Simulation summary

Q: What does r²SCAN give for ZrTi$_{3}$Ni$_{4}$In$_{2}$Sb$_{2}$ (space group C2)?
A: The volume per atom is 18 Å³/atom.

Task: estimate the r²SCAN result for Ba$_{2}$ScBiSn$_{2}$O$_{9}$ (space group Cmmm).
Answer: volume per atom 14 Å³/atom

Q: What does HSE give for MoPtAu (space group Cmmm)?
A: The volume per atom is 16 Å³/atom.

Task: estimate the rigid-ion Morse (force field) result for NiAs-type BaO (-0.8% (11$\bar{2}$0) biaxial strain).
Answer: volume per atom 21 Å³/atom

Task: estimate the HSE06+D3 result for SiH$_{2}$Br$_{2}$ (space group C2/c) (external pressure of 6 GPa).
Answer: volume per atom 16 Å³/atom

Task: estimate the PET-OMat-S (machine-learned potential) result for YCo2Si2 (space group I4/mmm).
Answer: volume per atom 15 Å³/atom

Q: What does PET-OMAD-S (machine-learned potential) give for In3B2SbAs4 (space group Imm2) (-3.6% uniaxial strain along [100])?
A: The volume per atom is 22 Å³/atom.

Q: What does MS2 give for ordered ZnS$_{0.2}$Te$_{0.8}$ (space group R$\bar{3}$m)?
A: The volume per atom is 21 Å³/atom.

Task: estimate the r²SCAN result for NaLi$_{2}$Rh$_{3}$S$_{6}$ (space group R$\bar{3}$) (-0.8% strain applied along the [0001] axis).
Answer: volume per atom 16 Å³/atom

Q: What does HISS+SOC give for ZrV$_{3}$ (space group P4/nmm) (remark: doubtful: it relaxed to a cell whose proportions differ from the given one's by over 8%)?
A: The volume per atom is 16 Å³/atom.

Q: What does HSE give for Ca$_{2}$CdO$_{3}$ (space group P$\bar{3}$m1)?
A: The volume per atom is 14 Å³/atom.

Task: estimate the SCAN+rVV10 result for NiPt$_{3}$Si$_{8}$ (space group Pm$\bar{3}$m) (+2.4% (110) biaxial strain).
Answer: volume per atom 15 Å³/atom

Task: estimate the MACE-MPA-0 (machine-learned potential) result for Co2WSi3 (space group P-4m2).
Answer: volume per atom 14 Å³/atom

Task: estimate the r²SCAN+SOC result for Mg4La4Al3CdIn4 (space group P-43m).
Answer: volume per atom 25 Å³/atom

Task: estimate the AM05 result for YGaSn (space group P6/mmm).
Answer: volume per atom 23 Å³/atom

Q: What does GGA-PBEsol give for Ca$_{3}$Au$_{2}$Zn$_{2}$Sb$_{4}$ (space group P$\bar{3}$m1)?
A: The volume per atom is 25 Å³/atom.

Task: estimate the MACE-MPA-0 (machine-learned potential) result for MgVO$_{3}$ (space group Cmcm) (-3% (010) biaxial strain).
Answer: volume per atom 14 Å³/atom
Experimentally, unstrained MgVO3 (Cmmm) has a volume of 13.88 Å³/atom (diffraction).

Q: What does HSE give for LiScTaCoCu$_{2}$Al$_{3}$ (space group Pm)?
A: The volume per atom is 15 Å³/atom.

Q: What does GGA-PBEsol give for Li2HgSiSSe3 (space group P1) (P1 order with 50% unlike pairs)?
A: The volume per atom is 23 Å³/atom.

Task: estimate the r²SCAN result for Ti$_{3}$Mo$_{2}$Al (space group P4/mmm).
Answer: volume per atom 16 Å³/atom

Q: What does r²SCAN give for ordered Sc$_{2}$Te$_{0.5}$Se$_{2.5}$ (space group C2) (+3.6% strain applied along the [100] axis)?
A: The volume per atom is 26 Å³/atom.

Task: estimate the GGA-PBEsol result for ZrCoSi$_{3}$ (space group Cmmm).
Answer: volume per atom 15 Å³/atom

Q: What does PET-MAD-S 1.6 (machine-learned potential) give for Y$_{6}$Ru$_{4}$ZnCd (space group P4/mmm) (-2.25% strain applied along the [001] axis)?
A: The volume per atom is 21 Å³/atom.

Task: estimate the r²SCAN result for Zr$_{3}$SiP (space group Cmcm).
Answer: volume per atom 20 Å³/atom